{"compound": "ordered Mg0.25Cd0.5Zn0.25Te", "space_group": "Cm", "method": "PBEsol+D3", "volume [Å³/atom]": 31}
{"compound": "MgHgSiGeP4", "space_group": "I-4", "method": "PET-MAD-S 1.6+D3(BJ) (machine-learned potential)", "volume [Å³/atom]": 21}
{"compound": "ordered Ga0.5Al0.5P", "space_group": "R3m", "method": "PBEsol+D3(BJ)", "volume [Å³/atom]": 20}
{"compound": "YScIn", "space_group": "P4/nmm", "method": "PBEsol", "volume [Å³/atom]": 26}
{"compound": "BaPdCuGa", "space_group": "R3m", "system": "(0001) biaxial strain, ε = +1.5%", "method": "PET-OMAD-S (machine-learned potential)", "volume [Å³/atom]": 23}
{"compound": "MnPb4", "space_group": "Im-3m", "method": "HSE06", "volume [Å³/atom]": 30}
{"compound": "Ge5Si3", "space_group": "Cm", "system": "-2% biaxial strain in the (010) plane", "method": "HSE06", "volume [Å³/atom]": 21}
{"compound": "PdNi2Ga", "space_group": "P4/mmm", "system": "(110) biaxial strain, ε = -0.8%", "method": "r2SCAN", "volume [Å³/atom]": 12}
{"compound": "ordered CdSe0.5S0.5", "space_group": "Cmmm", "method": "Stillinger-Weber (force field)", "volume [Å³/atom]": 29}
{"compound": "Ta2CoAl3", "space_group": "R-3m", "system": "at 10 GPa", "method": "MACE-MPA-0 (machine-learned potential)", "volume [Å³/atom]": 14}
{"compound": "Ag4CaSb2", "space_group": "R-3m", "method": "LDA", "volume [Å³/atom]": 21}
{"compound": "Au3Cu", "space_group": "Pm-3m", "measured": "volume = 17.07 Å³/atom (diffraction)", "method": "HSE06", "volume [Å³/atom]": 16}
{"compound": "CuCdSn2Sb4", "space_group": "I-4", "method": "PBEsol", "volume [Å³/atom]": 31}
{"compound": "Na2Al2S3Se", "space_group": "C2", "method": "PBEsol", "volume [Å³/atom]": 23}
{"compound": "Co3Ge", "space_group": "Pm-3m", "method": "rSCAN", "volume [Å³/atom]": 11}
{"compound": "Cd3Mg3S5Te", "space_group": "P3m1", "method": "PBEsol", "volume [Å³/atom]": 25}